When Fe1 Ni4 Pt2 Ti1 [Pmmm, no. 47] is calculated with LDA, the V/N is 11.9 Å³ per atom.
When MgCoO2 [P3m1] is calculated with GGA-PBE (remark: not the ground state), the V/N is 12.0 Å³ per atom.
When Fe1 O6 Pb2 Ta1 [Fm$\bar{3}$m, no. 225] ((111) biaxial strain, ε = +2%) is calculated with GGA-PBEsol, the V/N is 13.0 Å³ per atom.
We ran GFN1-xTB (tight binding) on Si6CGe5 [P3m1] (-3% biaxial strain in the (0001) plane) and found that its V/N is 20.1 Å³ per atom.
When Al1 Ga4 In1 N6 [Cm, no. 8] is calculated with GGA-PBEsol, the V/N is 11.8 Å³ per atom.
We ran GGA-PBEsol on As2 Sc2 Se2 Zr1 [Pmmm, no. 47] and found that its V/N is 21.9 Å³ per atom.
We ran GGA-PBE on Rh2O3(II)-type In$_{2}$O$_{3}$ ((100) biaxial strain, ε = -1.5%) and found that its V/N is 12.7 Å³ per atom. Measurements on unstrained In2O3 (R-3c) find a volume of 12.61 Å³/atom (diffraction).
We ran PET-OMat-S (machine-learned potential) on Al1 Ga1 In2 N4 [Cm, no. 8] ((100) biaxial strain, ε = +0.5%) and found that its V/N is 13.6 Å³ per atom.
When Mg2 O3 Zn1 [Immm, no. 71] ((010) biaxial strain, ε = -2.4%) is calculated with PET-OMAD-S (machine-learned potential), the V/N is 9.2 Å³ per atom.
We ran PET-OMAD-S (machine-learned potential) on Nb1 Si4 Ti1 Zr2 [Pmmm, no. 47] and found that its V/N is 16.2 Å³ per atom.
When B2 ZrOs is calculated with r²SCAN, the V/N is 17.5 Å³ per atom. Experimentally, it has a volume of 17.37 Å³/atom (diffraction).
When N3 Ta1 W2 [Amm2, no. 38] ((100) biaxial strain, ε = +1.5%) is calculated with MACE-MPA-0 (machine-learned potential), the V/N is 10.4 Å³ per atom.
When Ni1 Pt1 Si1 [I$\bar{4}$m2, no. 119] is calculated with PET-OMat-S (machine-learned potential) (remark: doubtful), the V/N is 14.1 Å³ per atom.
When Mo1 W2 [Cmme, no. 67] ((001) biaxial strain, ε = +2.4%) is calculated with EAM (force field), the V/N is 16.2 Å³ per atom.
We ran GGA-PBEsol on Au4 Cs1 La1 O8 [I$\bar{4}$, no. 82] and found that its V/N is 14.8 Å³ per atom.
When Ga6 N1 P3 Sb2 [P3m1, no. 156] is calculated with r²SCAN, the V/N is 21.4 Å³ per atom.
When Ga2 Mn1 O4 [Fd$\bar{3}$m, no. 227] is calculated with PET-OMat-S (machine-learned potential), the V/N is 11.3 Å³ per atom.
When Cr1 Si2 [Fm$\bar{3}$m, no. 225] is calculated with r²SCAN, the V/N is 15.4 Å³ per atom. As measured, Cr1 Si2 (P6422) has a volume of 12.02 Å³/atom (diffraction).
When C1 Ge5 Pb2 Si4 [P3m1, no. 156] (P = 1.5 GPa) is calculated with r2SCAN+rVV10, the V/N is 21.0 Å³ per atom.
We ran SevenNet-0 (machine-learned potential) on Ag1 Cu2 F4 [Cmmm, no. 65] and found that its V/N is 14.3 Å³ per atom.
We ran r²SCAN on TaVMoO8 [Cm] (at 10 GPa) and found that its V/N is 12.6 Å³ per atom.
We ran LDA on Na5 Rb1 S6 [Amm2, no. 38] ((010) biaxial strain, ε = -1.5%) and found that its V/N is 22.2 Å³ per atom.
We ran r2SCAN+rVV10 on Ga2CCl2 [P-3m1] and found that its V/N is 15.8 Å³ per atom.
When Ge1 O6 Si2 [C222, no. 21] (uniaxial [100] strain of +1%) is calculated with MACE-MPA-0 (machine-learned potential), the V/N is 14.9 Å³ per atom.
We ran GGA-PBEsol on KNi2Se2 [I4/mmm] (+0.8% biaxial strain in the (001) plane) and found that its V/N is 19.3 Å³ per atom. As measured, unstrained KNi2Se2 (I4/mmm) has a volume of 20.49 Å³/atom (300 K, diffraction).
When TaMoGeSi3 [Amm2] (-0.75% biaxial strain in the (001) plane) is calculated with GGA-PBEsol, the V/N is 14.1 Å³ per atom.
We ran AM05 on Co1 Hf1 Li2 P2 [P$\bar{4}$m2, no. 115] and found that its V/N is 15.6 Å³ per atom.
When Al3 Ni1 Rh1 Ru1 [P4mm, no. 99] is calculated with PET-OMat-S (machine-learned potential), the V/N is 13.1 Å³ per atom.
When hcp Al [P63/mmc] (started as hcp) is calculated with LDA, the V/N is 16.0 Å³ per atom. When Al (Fm-3m) is measured, the volume is 16.60 Å³/atom (diffraction).
We ran GGA-PBEsol on Ge1 Pb4 Sn1 [P3m1, no. 156] and found that its V/N is 37.0 Å³ per atom.
We ran SCAN on Ga1 In1 N3 Sc1 [P3m1, no. 156] ((10$\bar{1}$0) biaxial strain, ε = -1.6%) and found that its V/N is 10.9 Å³ per atom.
When Si1 Ti1 [F$\bar{4}$3m, no. 216] (P = 12 GPa) is calculated with SevenNet-0 (machine-learned potential), the V/N is 20.9 Å³ per atom.